DFT results

Within r²SCAN, a (210)-oriented surface of cubic CoPdV₆ (Pm3̄) is found to have a work function of 4.33 eV. In7Te10 (R32) was studied in r²SCAN, where its shear modulus equals 10 GPa and its Young's modulus equals 25 GPa. When TiZn3 (Pm-3m) is measured, the volume is 15.20 Å³/atom (diffraction). L12 TiZn₃ (no spin) was studied in r²SCAN, where its volume equals 14.6 Å³/atom. Within r²SCAN, a (112̄0)-oriented surface of hexagonal InPt (P6₃/mmc) is found to have a work function of 4.39 eV. Bi2Ge3Se6 (R3m) was studied in r²SCAN+rVV10, where its net magnetic moment equals 0.00 μB/atom. hexagonal C₄Ga₄Si (P6₃mc) was studied in r²SCAN, where its density equals 5.51 g/cm³, its energy above competing phases equals 411 meV/atom and its cohesive energy equals 4.82 eV/atom. Within r²SCAN, a (010)-oriented surface of orthorhombic Cd₃S₄Zn (Pmn2₁) (remark: on (010), nearest to Cd and S) is found to have a barrier to splitting gaseous H2 in r2SCAN of 0.836 eV, a barrier to splitting adsorbed H2 in r2SCAN of 0.91 eV, a transition-state energy for splitting H2 in r2SCAN of 0.84 eV and an energy of H2's fragments side by side in r2SCAN of 0.48 eV. Within r²SCAN+rVV10, against HSE06's band edges, Si_Te in tetragonal Be₄CdTe₅ (I4̄m2) is found to have a defect's acceptor level, above the valence-band top of 1.00 eV and a defect's deepest level, from the nearer band edge of 1.00 eV.